According to LDA+U, orthorhombic VNO2Cl6 (Cmmm, orthorhombic) (remark: doubtful) has a mean electron effective mass of 3.75 electron masses.

According to mTASK, tetragonal ordered W0.75Mo0.25O3 (I4mm, tetragonal) (at 6 GPa) (remark: doubtful) has a mean electron effective mass of 0.27 electron masses.

According to PBEsol+D3(BJ), 21H-silicon carbide (+2% biaxial strain in the (0001) plane) has a mean electron effective mass of 0.45 electron masses. In experiments on unstrained SiC (α, P63mc), the electron mass is 0.6 m_e (averaged effective mass).

At the LDA level, triclinic nitrogen (P-1, triclinic) (+0.75% uniaxial strain along [010]) shows a mean electron effective mass of 1.35 electron masses.

According to HLE16, trigonal KAg3ZnC6N6 (P312, trigonal) (on the lattice of KAg3CdC6N6) has a mean electron effective mass of 1.79 electron masses.

According to PBEsol, 2H-barium nickelate has a mean electron effective mass of 1.28 electron masses.

At the HISS+SOC level, tetragonal K2Al3 (I4/mmm, tetragonal) shows a mean electron effective mass of 0.24 electron masses.

According to TASK, Zn4SSe2Te (P-4m2) has a mean electron effective mass of 0.18 electron masses.

According to HSE06, scheelite-type yttrium orthovanadate (remark: doubtful) has a mean electron effective mass of 2.91 electron masses.

According to mBJ, lonsdaleite silicon (+1.5% shear strain between [0001] and [1-100]) (remark: doubtful) has a mean electron effective mass of 0.30 electron masses. Experiment gives unstrained Si (Fd-3m) an electron mass of 0.26 mₑ (a conductivity mass).

According to r2SCAN, zinc telluride (+3.6% shear strain between [110] and [001]) has a mean electron effective mass of 0.11 electron masses. In experiments on unstrained ZnTe (cubic, F-43m), the electron mass is 0.122 m_e.

At the mBJ level, tetragonal Rb3NbO4 (I-42m, tetragonal) shows a mean electron effective mass of 3.04 electron masses.

At the HSE06+D3 level, monoclinic C5H8Se3 (C2/c, monoclinic) shows a mean electron effective mass of 2.05 electron masses.

At the HISS level, monoclinic C10H8N6 (P2_1, monoclinic) (at 1.5 GPa) shows a mean electron effective mass of 3.35 electron masses.

At the TASK level, monoclinic Te2SeSO8 (Cm, monoclinic) (+0.5% uniaxial strain along [010]) shows a mean electron effective mass of 0.57 electron masses.

According to LDA, orthorhombic InAl3P3Sb (Pmm2, orthorhombic) has a mean electron effective mass of 0.23 electron masses.

At the HSE06 level, CaPdO3 (P63/mmc) shows a mean electron effective mass of 0.87 electron masses.

According to r2SCAN, monoclinic BeCuGaSe3 (Cc, monoclinic) (-0.5% biaxial strain in the (001) plane) has a mean electron effective mass of 0.16 electron masses.

At the r2SCAN level, orthorhombic SrCaZnP2 (Cmc2_1, orthorhombic) shows a mean electron effective mass of 0.34 electron masses.

At the r2SCAN level, rock-salt rubidium fluoride shows a mean electron effective mass of 0.47 electron masses.

According to PBEsol, monoclinic Ba2Bi2O7 (C2/m, monoclinic) (-3.6% biaxial strain in the (010) plane) has a mean electron effective mass of 0.57 electron masses.

At the HSE06 level, rhombohedral InAsF6 (R-3, rhombohedral) shows a mean electron effective mass of 0.71 electron masses.

According to r2SCAN, rhombohedral Ba2SnI6 (R-3m, rhombohedral) has a mean electron effective mass of 0.48 electron masses.

According to HSE06, rhombohedral Ba2BiNbO6 (R3, rhombohedral) has a mean electron effective mass of 1.76 electron masses.

At the optB88-vdW level, monoclinic Ge2H12B2N2 (P2_1/c, monoclinic) shows a mean electron effective mass of 0.77 electron masses.

According to PBEsol, CsCl-type calcium oxide (at 2 GPa) has a mean electron effective mass of 0.57 electron masses. When CaO (phase not stated) at ambient pressure is measured, the electron mass is 0.68 m_e (700 to 800 K, polaron, Hall mobility).

At the MS-B86bl level, NaCdF3 (Pm-3m) shows a mean electron effective mass of 0.48 electron masses.

At the PBEsol level, Pb2Zn2SSe3 (R3m) shows a mean electron effective mass of 0.59 electron masses.

At the TASK level, triclinic PdS2Br6 (P-1, triclinic) (at 4 GPa) shows a mean electron effective mass of 0.54 electron masses.

According to mBJ, monoclinic PbGe3O8 (C2/m, monoclinic) has a mean electron effective mass of 0.25 electron masses.

At the LAK level, tetragonal Hf2ZrSiO8 (P-42m, tetragonal) (on the lattice of Hf2ZrTiO8) shows a mean electron effective mass of 2.64 electron masses.

According to PBEsol, tetragonal Cs2MoOBr5 (I4mm, tetragonal) has a mean electron effective mass of 1.32 electron masses.